r²SCAN run on cubic ScCuPb (F-43m, #216) finished: net spin moment = 0.00 μ_B/atom
r²SCAN run on orthorhombic Sr4Co2Fe2O11 (Immm, #71) finished: net spin moment = 0.00 μ_B/atom
r²SCAN run on rhombohedral potassium tetrafluoroferrate(III) (R3m, #160) finished: largest atomic magnetic moment = 3.96 Bohr magnetons, volume magnetization μ0M = 0.23 T, energy gain of the FM state over the most stable alternative spin configuration = -100 meV per magnetic atom
r²SCAN run on rhombohedral YNb4N5 (R-3m, #166) finished: V/N = 11.2 Å3/atom
r2SCAN+U run on orthorhombic KU2O6 (P2_12_12_1, #19) finished: net spin moment = 0.00 μ_B/atom
r²SCAN run on CaCu3Ti4O12 (Im-3) finished: calculated smallest direct gap = 1.29 eV [experimental value: smallest direct gap 2.2 eV (powder, optical absorption at room temperature)]
r2SCAN+U run on monoclinic Mn2F5 (C2/m, #12) finished: energy gain of the FM state over the most stable alternative spin configuration = -8.4 meV per magnetic atom
r²SCAN run on hexagonal cuprous cyanide (P6_3mc, #186) finished: V/N = 11.8 Å3/atom
r²SCAN run on hexagonal Ca3InN3 (P6_3/m, #176) finished: E_form = -0.74 eV/atom
r2SCAN+D4 run on monoclinic sulphuric acid (C2/c, #15) finished: mass density = 2.20 g/cm3, decomposition energy ΔEd (compound minus competing phases) = -32 meV atom⁻¹
r²SCAN run on Li2(BF4)F (I41/amd) finished: shear modulus μ = 29.8 GPa
r²SCAN run on tetragonal MoN2H2 (I-42d, #122) finished: E_form = -0.05 eV/atom